At the harmonic transition-state theory on RPBE//rev-vdW-DF2 level, the reaction SiICH3* → CH3* + SiI* on Si-terminated tetragonal WSi2(112) (remark: the surface itself rearranges; a much lower path may exist) shows a base-10 logarithm of the forward reaction rate constant in s⁻¹ at 200 °C of -1.0, a base-10 logarithm of the forward reaction rate constant in s⁻¹ at 300 °C of 1.4, a base-10 logarithm of the forward reaction rate constant in s⁻¹ at 400 °C of 3.1 and a log10 kb (s⁻¹ per site, unit coverages) at 300 °C of -1.5.

According to ωB97M-V//r²SCAN+rVV10, the ligand transfer O* + NbF5 → O-NbF4* + F*, which hands F to a top Hf atom (originally bonded to 6 O) on bare m-HfO2(-111) surface (1.31 nm² slab cell) (remark: not checked against measurements) has an adsorption energy of the reactant in the initial state, negative when bound of -3.58 eV, an energy of reaction, separated reactants to product of -3.49 eV and a best-site reaction energy, ΔEr, with the separated reactants as the zero of energy of -3.95 eV.

According to r2SCAN, a free-standing 0.21 nm thick (0001) film of Ru [P63/mmc, No. 194] (1 ML, T = 300 K, I ∥ [11-20]) (remark: not checked against measurements; magnetic here, unlike the bulk, perhaps spuriously) has a ballistic Landauer conductance per width of 8.18 G₀/nm, a ballistic Landauer conductance per cross-sectional area G/A of 2.97 ×10¹⁵ S/m², a ballistic conductance per unit area relative to bulk of 2.04, an electrical conductivity normalized to the bulk value for the same constant relaxation time of 2.66 and a G↑/(G↑ + G↓) in the ballistic limit (↑ = majority spin) of 36 %.

According to scalar-relativistic r²SCAN, an isolated pair of neutral Se atoms (lowest electronic state found) has a highest occupied molecular orbital (HOMO) energy at r = 0.6 Å of -3.51 eV, a highest occupied molecular orbital (HOMO) energy at r = 0.7 Å of -3.06 eV, a highest occupied molecular orbital (HOMO) energy at r = 0.8 Å of -3.08 eV, a highest occupied molecular orbital (HOMO) energy at r = 0.9 Å of -3.16 eV, a highest occupied molecular orbital (HOMO) energy at r = 1 Å of -3.27 eV and a highest occupied molecular orbital (HOMO) energy at r = 1.1 Å of -3.41 eV.

At the rev-vdW-DF2 level, the band of the Si-H stretch of SiH2 bonded to two Si (the lower in wavenumber of 2 such; one mode per cell) at the reacting site before the step H* + H* → H2(g) (with one atom from each of two neighbouring top atoms that aren't dimerised (SiH-H and GeH-H); each site atom also has an outer H) on H-capped (001) face of silicon with 2×1 periodicity (2.4 nm² per periodic cell) shows a harmonic vibrational wavenumber ν̃ of 2091 1/cm.

According to r²SCAN+rVV10//rev-vdW-DF2, tetragonal ZnF2 (remark: not checked against measurements) has a formation enthalpy of -2.6 eV per atom. In the lab, it shows a formation enthalpy of -764 kJ/mol (298 K, thermochemical tables).

According to harmonic transition-state theory on rev-vdW-DF2, the surface reaction CH2C_ads → CHC_ads + H_ads on IrAl(110), Al/Ir termination (remark: this method missed its lab check on barriers) has a base-10 logarithm of the forward reaction rate constant in s⁻¹ at 200 °C of 3.4, a base-10 logarithm of the forward reaction rate constant in s⁻¹ at 300 °C of 5.1, a base-10 logarithm of the forward reaction rate constant in s⁻¹ at 400 °C of 6.4 and a log10 kb (s⁻¹ per site, unit coverages) at 300 °C of 3.3.

According to DD-r²SCAN, P replacing N in β-Si3N4 [P63/m, No. 176] (nitrogen site having 3 silicon neighbours, mean distance 1.74 Å, excess of spin-up over spin-down worth 1 μB at charge -1 and 0 μB at charge -2, charge -1 relaxed to a metastable form) (remark: one charge is never the lowest (negative U); such values missed their lab check) has a vertical emission energy for radiative capture of an electron by the defect in charge state -1 of 1.44 eV, a vertical defect-to-conduction-band transition energy, initial charge -2 of 3.55 eV, an Eem for hole capture at q = -2 (vertical, if radiative) of 3.40 eV and a vertical valence-band-to-defect transition energy, initial charge -1 of 5.51 eV.